Simulation summary

## BaTiO3 in Pm, +1.5% biaxial strain in the (001) plane
rigid-ion Morse (force field) results
remark: doubtful
volume: 13.0 Å³/atom
experiment: unstrained BaTiO3 (R3m): volume = 12.84 Å³/atom (diffraction)

## trigonal Au4V2O7 (gold vanadium oxide) in P-3m1
PBE results
volume: 14.4 Å³/atom

## Fe in Fm-3m
PBE results
remark: doubtful
volume: 10.3 Å³/atom
experiment: Fe (Im-3m): volume = 11.64 Å³/atom (10 K, diffraction)

## wurtzite GaN in P63mc, under uniaxial strain of -1% in the [11-20] direction
PET-OMat-S+D3(BJ) (machine-learned potential) results
volume: 11.4 Å³/atom
experiment: unstrained GaN (P63mc): volume = 11.52 Å³/atom (diffraction)

## tetragonal In2GaSb3 (indium gallium antimonide) in I-4m2
LDA results
volume: 31.7 Å³/atom

## Sn2GeSiO8 in C2, +1.5% uniaxial strain along [100]
MACE-MPA-0 (machine-learned potential) results
volume: 18.3 Å³/atom

## SnGeSi14 in P-42m, +4.5% uniaxial strain along [001]
r2SCAN results
volume: 21.5 Å³/atom

## tetragonal ScNi2Si2 (scandium nickel silicide) in I4/mmm
PBEsol results
volume: 13.6 Å³/atom